Formula  Symmetry  System  experiment  Method  Remark  Result
cubic AlRu₃  Pm3̄n, cubic  -  -  r2SCAN  -  volume 13.9 Å³/atom
cubic Al₄Ni₃Os  Im3̄m, cubic  -  -  WC  -  density of states within about 0.4 eV of the Fermi energy 0.407 states/eV per atom
cubic silver hexachloroplatinate  Fm3̄m, cubic  lattice fixed to that of K₂PtCl₆  -  HSE06@PBE  -  calculated smallest direct gap 3.030 eV
tetragonal AsB₃N₂  I4̄m2, tetragonal  -  -  PBEsol  -  calculated band-gap energy 0.59 eV
monoclinic B₂NP  Cm, monoclinic  -0.75% axial strain in the [010] direction  -  GFN1-xTB (tight binding)  -  volume 9.8 Å³/atom
trigonal Al₃Pt₂  P3̄m1, trigonal  -  -  r2SCAN  -  ρ_0λ along c 28.91 10⁻¹⁶ Ω m²
tetragonal NiZr₂  I4/mcm, tetragonal  P = 6 GPa  NiZr2 (I4/mcm) at ambient pressure: volume 18.47 Å³/atom (diffraction)  r2SCAN  -  volume 17.5 Å³/atom
tetragonal HfSiW  I4mm, tetragonal  -  -  PBEsol  without LO-TO splitting  ω_max(Γ) 321 1/cm